Computed values

Within DFT (r2SCAN), In2Sc2YN5 [Immm] (+1.6% equibiaxial strain in (001)) is found to have an electron effective mass of 0.19 m_e.

Within B3LYP, ordered AsOBr0.5I0.5 [P4mm] is found to have a calculated Eg (direct) of 2.369 eV.

GeSSe [P3m1] was studied in PBE+D3(BJ), where its bulk modulus B equals 39 GPa.

W6Ir5Pt [Pmm2] (at 10 GPa) was studied in DFT (r2SCAN), where its cell volume per atom equals 14.6 Å3/atom.

Within MACE-MPA-0 (machine-learned potential), CoNi4Si10 [C2/m] (+0.5% biaxial strain in the (001) plane) is found to have a cell volume per atom of 13.4 Å3/atom.

Within DFT (PBE), SnZrPb2O6 [Pmm2] is found to have a calculated Eg (direct) of 2.181 eV.

Within PET-OMat-S (machine-learned potential), Ni3Sb [Pm-3m] is found to have a cell volume per atom of 12.9 Å3/atom. When Ni3Sb (Pmmn) is measured, the volume is 13.02 Å³/atom (diffraction).

Al2BiTiO6 [R3] (strained +3% in shear between [11-20] and [1-100]) was studied in DFT (PBEsol), where its mean NN distance equals 1.933 Å, its shortest Bi–X distance (X in the first shell) equals 2.274 Å and its longest Bi–X distance (X = first-shell neighbor) equals 2.537 Å.

Within PBEsol0, ordered In0.75Sc0.25N [P3m1] is found to have a calculated energy band gap of 2.15 eV.

Within DFT (LDA), SnHfIn2Cu2O8 [Imm2] is found to have a net spin moment of 0.02 μB/atom.

Within SevenNet-l3i5 (machine-learned potential), CsW3O9 [P6/mmm] (-1% uniaxial strain along [0001]) is found to have a strain energy per atom of 2.238 meV atom⁻¹ and an axial stress under uniaxial loading (tensile positive) of -4.940 GPa.

Within DFT (PBEsol), VRb2PAs [Immm] (at 4.5 GPa) is found to have a cell volume per atom of 24.1 Å3/atom.

GaScO3 [R3c] (+1% equibiaxial strain in (0001)) was studied in DFT (PBE), where its cell volume per atom equals 11.2 Å3/atom.

Within PBE0@PBE, GaBiS3 [R3c] (at 0.5 GPa) is found to have a calculated Eg (direct) of 2.251 eV.

Ni2Pd3Co [Amm2] was studied in DFT (r2SCAN), where its average DOS within approximately ±0.2 eV of the Fermi level equals 0.959 states/eV per atom, its spin polarisation near the Fermi level equals -73.71 % and its maximum site-projected spin moment equals 2.226 μB.

rock-salt barium telluride was studied in DFT (PBE), where its cell length a equals 7.089 Å, its density equals 4.940 g/cc, its mean NN distance equals 3.544 Å, its shortest Ba–X distance (X in the first shell) equals 3.544 Å and its longest Ba–X distance (X = first-shell neighbor) equals 3.544 Å. In the lab, it shows a = 6.99 Å (rock-salt, 298 K) and a density of 5.13 g/cm³ (298 K).

tantalum phosphide [P-6m2] (keeping the MoP lattice) was studied in rSCAN, where its calculated energy band gap equals 0.00 eV. In the lab, unstrained TaP (I41md) shows a band gap of 0 eV (metallic, no gap).

K6Cr2O7 [P21/c] was studied in PBE+U, where its maximum site-projected spin moment equals 1.940 μB.

ordered Zr0.5Ti0.5Te2 [P-3m1] was studied in DFT (r2SCAN) (remark: doubtful: it includes the strain energy of another functional's geometry), where its enthalpy of formation equals -0.93 eV per atom.

YGa3In2N6 [P3m1] (+0.75% equibiaxial strain in (0001)) was studied in DFT (PBEsol), where its cell volume per atom equals 13.9 Å3/atom.

Mn6PtAl2 [P-62m] was studied in PET-OMat-S (machine-learned potential) (remark: without LO-TO splitting), where its highest-frequency Γ mode without LO–TO splitting equals 344 cm-1.

MnTa4S8 [P63/mmc] (strained +4.5% in shear between [1-100] and [11-20]) was studied in DFT (PBEsol) (remark: not the ground state), where its average DOS within approximately ±0.4 eV of the Fermi level equals 0.384 states/eV per atom, its spin polarisation near the Fermi level equals 24.53 %, its maximum site-projected spin moment equals 3.182 μB, its strain energy per atom equals 8.332 meV atom⁻¹ and its shear stress component equals 3.502 GPa. Measurements on unstrained Mn0.25TaS2 (alloy) find an ordered moment of 4.2 μB (for Mn, 4.2 K).

TiRuSnLaO6 [F-43m] was studied in DFT (PBE), where its density equals 6.748 g/cc, its mean NN distance equals 2.126 Å, its cell length a equals 7.909 Å and its mean bond length between the Ru site and its 6 nearest neighbours equals 2.002 Å.

silicon carbide [P63mc] was studied in DFT (r2SCAN), where its calculated energy band gap equals 2.35 eV. When SiC (6H, P63mc) is measured, the band gap is 3.03 eV.